At the GGA-PBE level, Nb<sub>10</sub>FeSn<sub>7</sub> [P-31m, No. 162] shows a volume of 19.2 Å³ per atom. According to SCAN, cubic perovskite PbTiO<sub>3</sub> (starting symmetry: Pmmm) has a volume of 12.2 Å³ per atom. When PbTiO3 (P4mm) is measured, the volume is 12.67 Å³/atom (158 K, diffraction). According to GGA-PBEsol, NaNbO3 [Amm2] has a volume of 12.4 Å³ per atom. When NaNbO3 (Pbcm) is measured, the volume is 11.92 Å³/atom (diffraction). According to EAM (force field), Pt<sub>2</sub>Ni<sub>3</sub>Cu<sub>5</sub> [C2/m, No. 12] (ε_[100] = +1.5%, uniaxial) has a volume of 11.6 Å³ per atom. At the GGA-PBE level, GeTiO4 [Cmmm] shows a volume of 10.3 Å³ per atom. According to GGA-PBEsol, SnGe3Si2N8 [Imm2] (-2% biaxial strain in the (001) plane) has a volume of 9.7 Å³ per atom. At the GGA-PBEsol level, Ca<sub>2</sub>ZrSnO<sub>6</sub> [P4/mmm, No. 123] shows a volume of 13.4 Å³ per atom. At the MACE-MPA-0 (machine-learned potential) level, ZrSiO<sub>4</sub> [P4/mmm, No. 123] shows a volume of 9.7 Å³ per atom. In the lab, ZrSiO4 (I41/amd) shows a volume of 10.86 Å³/atom (diffraction). At the PET-MAD-S 1.6 (machine-learned potential) level, marcasite-type RuAs2 [Pnnm] shows a volume of 16.9 Å³ per atom. Experimentally, it has a volume of 16.61 Å³/atom (diffraction). According to GGA-PBEsol, Li<sub>2</sub>CoCl<sub>4</sub> [Cmmm, No. 65] has a volume of 18.3 Å³ per atom. At the r²SCAN level, KLaSiS4 [P21/m] (-1% uniaxial strain along [100]) shows a volume of 25.9 Å³ per atom. At the GGA-PBEsol level, CuCo<sub>5</sub>Te<sub>8</sub> [F-43m, No. 216] shows a volume of 20.4 Å³ per atom. According to vdW-DF, SrAl2TiO6 [R32] (at 3 GPa) has a volume of 10.5 Å³ per atom. At the GGA-PBEsol level, MgZrBi<sub>2</sub> [R-3m, No. 166] (ε_[0001] = +0.5%, uniaxial) shows a volume of 26.8 Å³ per atom. At the r²SCAN level, Ge<sub>5</sub>C<sub>3</sub> [P-43m, No. 215] (ε_[001] = +2%, uniaxial) shows a volume of 14.5 Å³ per atom. According to GGA-PBE, Si<sub>2</sub>N<sub>2</sub>O [Cmc2<sub>1</sub>, No. 36] ((001) plane strained biaxially by -2%) has a volume of 11.6 Å³ per atom. In the lab, unstrained Si2N2O (Cmc21) shows a volume of 11.76 Å³/atom (diffraction). According to GGA-PBEsol, CoPt<sub>2</sub>NiSi<sub>4</sub> [Pm, No. 6] has a volume of 13.3 Å³ per atom. At the MACE-MPA-0 (machine-learned potential) level, KBiHf<sub>2</sub>O<sub>6</sub> [Amm2, No. 38] shows a volume of 14.5 Å³ per atom. At the r2SCAN+D3(BJ) level, VOCl [Pmmn] (+0.75% biaxial strain in the (001) plane) shows a volume of 16.4 Å³ per atom. Experiment gives unstrained VOCl (Pmmn) a volume of 16.44 Å³/atom (diffraction). At the PBE+U level, CdVBiO<sub>6</sub> [P-1, No. 2] shows a volume of 14.1 Å³ per atom. According to PET-OMat-S (machine-learned potential), Li2AgSb [F-43m] has a volume of 18.5 Å³ per atom. As measured, Li2AgSb (F-43m) has a volume of 17.83 Å³/atom (diffraction). According to GFN1-xTB (tight binding), Bi<sub>5</sub>Sb<sub>3</sub>Se<sub>12</sub> [Pm, No. 6] (remark: doubtful: it relaxed to a cell whose proportions differ from the given one's by over 8%) has a volume of 24.4 Å³ per atom. According to GGA-PBE, TaWCo<sub>6</sub> [P-6m2, No. 187] has a volume of 11.7 Å³ per atom. According to GGA-PBE, Pd<sub>5</sub>Co<sub>3</sub>Ni<sub>2</sub> [Cmmm, No. 65] has a volume of 13.3 Å³ per atom. At the GGA-PBE level, TiTaSi4 [F222] (-3% biaxial strain in the (001) plane) shows a volume of 13.8 Å³ per atom. At the rVV10 level, GeSb<sub>2</sub>Te<sub>4</sub> [R3m, No. 160] shows a volume of 32.8 Å³ per atom. According to r2SCAN+rVV10, Se [P3<sub>1</sub>21, No. 152] has a volume of 26.8 Å³ per atom. As measured, Se (P3121) has a volume of 27.10 Å³/atom (diffraction). At the SevenNet-0 (machine-learned potential) level, Li2NbBiO6 [R3] (-3% biaxial strain in the (0001) plane) shows a volume of 11.8 Å³ per atom. According to r²SCAN, α-MoSi<sub>2</sub> has a volume of 13.4 Å³ per atom. In the lab, it shows a volume of 13.42 Å³/atom (diffraction). According to revTPSS, TaMo<sub>2</sub>Cu<sub>2</sub>Al<sub>6</sub> [Cm, No. 8] has a volume of 14.6 Å³ per atom. At the GGA-PBE level, antiperovskite Co<sub>3</sub>SnC [Pm-3m, No. 221] ((001) plane strained biaxially by +2.4%) shows a volume of 11.7 Å³ per atom. According to PBE+D3, Hg4SeTe2S [Pm] (Pm order with 62% unlike pairs) has a volume of 31.6 Å³ per atom.